DFT results

Crystal  Symmetry  System  Functional  Result  experimental value
Zn3InAlSe6  R3, #146  -  PBEsol  volume 24.1 Å³/atom  -
TaNiAs  P-62m, #189  -  PBEsol  formation energy -0.42 eV/atom  -
SnPbGe3Si3  Pm  +2% biaxial strain in the (001) plane  r2SCAN  density of states within about 0.2 eV of the Fermi level 0.041 states/eV per atom; energy relative to the unstrained cell 8.731 meV/atom; mean in-plane stress, positive in tension 2.702 GPa  -
RbLiMgO2  C2/m, #12  -  PBEsol  formation energy -1.95 eV/atom  -
AgRbK2OI2  I4mm  -  N12  mean electron effective mass 0.39 m_e  -
LaScAs  P4/nmm, #129  -  LDA  formation energy -1.06 eV/atom  -
CuAgV2O6  R3  -  PBEsol+U  volume 10.9 Å³/atom  -
chalcopyrite AgInS2  I-42d  +2% uniaxial strain along [100], other dimensions held  HISS  calculated band gap 2.07 eV  unstrained AgInS2 (I-42d): band gap = 1.86 eV (300 K, polarized electroreflectance)